Computed values

When α-titanium is calculated with r2SCAN+rVV10, the B_0 is 120 GPa. In experiments on it, the bulk modulus is 105.1 GPa (isothermal).
When chlorargyrite (silver(I) chloride) is calculated with vdW-DF-cx, the B_0 is 54 GPa. In experiments on AgCl (Fm-3m), the bulk modulus is 44.04 GPa (face centered cubic).
We ran PBE0 on rutile-type nickel(II) fluoride and found that its B_0 is 119 GPa. When it is measured, the bulk modulus is 119.7 GPa (single crystal, Voigt-Reuss-Hill average of measured single-crystal constants).
When hcp magnesium metal is calculated with B3LYP, the B_0 is 35 GPa. In the lab, it shows a bulk modulus of 35.3 GPa (300 K).
When NaCl-type potassium iodide (geometry: r2SCAN-rVV10) is calculated with AFQMC, under hydrostatic pressure (remark: in a supercell of 8 atoms, carried to the infinite crystal by the RPA), the B_0 is 14 GPa. In the lab, it shows a bulk modulus of 12.15 GPa (rock salt, single crystal, 298 K, adiabatic, ultrasonic pulse).
When zinc-blende CuCl (space group F-43m) is calculated with DFT (r2SCAN), the B_0 is 57 GPa. In experiments on it, the bulk modulus is 39.3 GPa (sphalerite).
When galenobismutite (PbBi₂S₄) is calculated with HSEsol, Reuss's bound, as under hydrostatic pressure, the B_0 is 25 GPa. In the lab, it shows a bulk modulus of 43.9 GPa (galenobismutite, single crystal, single-crystal X-ray diffraction).
We ran revPBE on bixbyite In2O3 (space group Ia-3) and found that its B_0 is 134 GPa. Experiment gives it a bulk modulus of 194.24 GPa (cubic).
When ZrMo₂ Laves phase is calculated with RPBE, the B_0 is 181 GPa. Experiment gives it a bulk modulus of 200.4 GPa (C15, sample with 5% Mo second phase, 0.7% porosity, ultrasonic velocities).
We ran r2SCAN+D3 on YIG (YIG) and found that its B_0 is 168 GPa. When it is measured, the bulk modulus is 163.97 GPa (garnet, cubic, 293 K, adiabatic, from single-crystal elastic constants, ultrasonic pulse).
When monazite-(Nd) (neodymium orthophosphate) is calculated with BEEF-vdW, the B_0 is 108 GPa. As measured, it has a bulk modulus of 127 GPa (polycrystal).
We ran vdW-DF2 on GdAlO3 perovskite (space group Pnma) and found that its B_0 is 172 GPa. Measurements on GdAlO3 (Pnma) find a bulk modulus of 203 GPa (perovskite, isotropic aggregate).
We ran RPBE on CuMnO₂ (space group #12) and found that its B_0 is 82 GPa. Experimentally, CuMnO2 (C2/m) has a bulk modulus of 116 GPa (monoclinic distorted delafossite, powder, synchrotron XRD in diamond anvil cell).
When rock-salt BaSe (space group Fm-3m) is calculated with PET-OMAD, Reuss's bound at 300 K, on a structure that the potential relaxed and DFT didn't, the B_0 is 36 GPa. Experimentally, it has a bulk modulus of 36 GPa (NaCl type, mean cation polyhedral modulus, equals crystal's by symmetry).
We ran HSE06+D3 on B2 TiCo and found that its B_0 is 169 GPa. Experiment gives it a bulk modulus of 154 GPa.
When holmium orthophosphate (HoPO₄) (space group #141) is calculated with LAK, the B_0 is 154 GPa. Experiment gives it a bulk modulus of 152 GPa (zircon, single crystal, 300 K, high-pressure single-crystal XRD).